Q: What does HSE06 give for BaCa3Rh6Cu2 in R3m?
A: The atomic volume is 18.0 Å3/atom.

Task: estimate the PBEsol result for BaIr$_2$Tl$_5$ in Immm, orthorhombic (under an applied pressure of 4.5 GPa).
Answer: atomic volume 23.7 Å3/atom

Task: estimate the SevenNet-0+D3(BJ) (machine-learned potential) result for ordered GaTe$_{0.125}$Se$_{0.5}$S$_{0.375}$ in P3m1, trigonal (under an applied pressure of 1 GPa).
Answer: atomic volume 23.2 Å3/atom

Task: estimate the r2SCAN result for BeZn2Se2Te in P3m1 (+0.75% biaxial strain in the (10-10) plane).
Answer: atomic volume 23.0 Å3/atom

Task: estimate the optB88-vdW result for MgIr$_2$Ga$_2$ in P4/mbm, tetragonal.
Answer: atomic volume 15.5 Å3/atom

Q: What does r2SCAN give for PdNi$_4$Cu$_4$In$_3$ in P3m1, trigonal?
A: The atomic volume is 13.6 Å3/atom.

Task: estimate the vdW-DF2 result for Zr3TaAl2C2 in P-3m1.
Answer: atomic volume 17.4 Å3/atom

Task: estimate the r2SCAN result for BaTa$_4$O$_6$ in P4/mmm, tetragonal.
Answer: atomic volume 13.1 Å3/atom

Task: estimate the PET-OMat-S (machine-learned potential) result for ordered In$_{0.25}$Ga$_{0.375}$Al$_{0.375}$As in P3m1, trigonal.
Answer: atomic volume 25.1 Å3/atom

Q: What does PET-MAD-S 1.6 (machine-learned potential) give for RhCu$_7$ in Fm$\bar{3}$m, cubic ((001)-plane biaxial strain: -2%)?
A: The atomic volume is 11.7 Å3/atom.

Task: estimate the r2SCAN+D3(BJ) result for ordered Ga$_{0.5}$In$_{0.5}$N in P$\bar{3}$m1, trigonal.
Answer: atomic volume 13.0 Å3/atom

Task: estimate the PBEsol result for ordered Ta$_{0.25}$Nb$_{0.75}$O$_2$F in Pmm2, orthorhombic.
Answer: atomic volume 15.0 Å3/atom

Q: What does HSE06+D3(BJ) give for CuOF in Pna2$_1$, orthorhombic?
A: The atomic volume is 10.8 Å3/atom.

Q: What does PBEsol give for C15 ZrCo$_2$ in Fd$\bar{3}$m, cubic?
A: The atomic volume is 13.1 Å3/atom.
In the lab, ZrCo2 (Fd-3m) shows a volume of 13.89 Å³/atom (diffraction).

Q: What does HSE12s give for fluorite-type PtAl2 in Fm-3m?
A: The atomic volume is 17.0 Å3/atom.
In experiments on it, the volume is 17.20 Å³/atom (diffraction).

Q: What does r2SCAN give for Ba2BiCl in R-3m?
A: The atomic volume is 40.9 Å3/atom.

Task: estimate the PBEsol result for Ru$_2$CuAl$_6$ in C2/m, monoclinic (under an applied pressure of 2.5 GPa).
Answer: atomic volume 13.6 Å3/atom

Task: estimate the r2SCAN result for CuMoFe$_2$Pt$_4$ in P4/mmm, tetragonal.
Answer: atomic volume 14.1 Å3/atom

Task: estimate the PBEsol result for Ni3Sn-type Ti$_3$In.
Answer: atomic volume 17.4 Å3/atom

Task: estimate the r2SCAN result for La$_4$GeP$_2$Se in P$\bar{1}$, triclinic.
Answer: atomic volume 28.8 Å3/atom

Q: What does r2SCAN give for MnGaSn in I4/mmm, tetragonal (ferromagnetic (001) sheets with alternating magnetization)?
A: The atomic volume is 18.9 Å3/atom.

Q: What does PBEsol give for ordered Hf$_{0.5}$Ti$_{0.5}$GeO$_4$ in Imm2, orthorhombic ((001)-plane biaxial strain: +1.5%)?
A: The atomic volume is 10.7 Å3/atom.

Task: estimate the r2SCAN result for CsInMo2O8 in P-3m1 (-2.4% uniaxial strain along [11-20]).
Answer: atomic volume 20.1 Å3/atom

Q: What does PBEsol give for Ti$_5$Rh in C2/m, monoclinic?
A: The atomic volume is 15.6 Å3/atom.

Task: estimate the SCAN result for Na2HI in P4/mmm.
Answer: atomic volume 27.3 Å3/atom

Task: estimate the r2SCAN result for WZn12 in Im-3.
Answer: atomic volume 15.2 Å3/atom

Task: estimate the PET-OMat-S (machine-learned potential) result for Pb$_2$CGe in R3m, rhombohedral (uniaxial strain ε = +0.75% along [0001]).
Answer: atomic volume 26.2 Å3/atom

Q: What does r2SCAN give for La$_4$PdPt$_3$Si$_4$ in C2, monoclinic ((001)-plane biaxial strain: +2%)?
A: The atomic volume is 22.7 Å3/atom.

Q: What does r2SCAN give for HfW$_3$O$_8$ in C222, orthorhombic?
A: The atomic volume is 11.4 Å3/atom.

Task: estimate the MACE-MPA-0 (machine-learned potential) result for ordered CuIn$_{0.5}$Al$_{0.5}$O$_2$ in P2/m, monoclinic.
Answer: atomic volume 12.3 Å3/atom

Task: estimate the r2SCAN+rVV10 result for Pb2TiSnO6 in Fm-3m.
Answer: atomic volume 12.7 Å3/atom

Q: What does PET-MAD-S 1.6 (machine-learned potential) give for SrYLuF$_8$ in C2, monoclinic?
A: The atomic volume is 12.9 Å3/atom.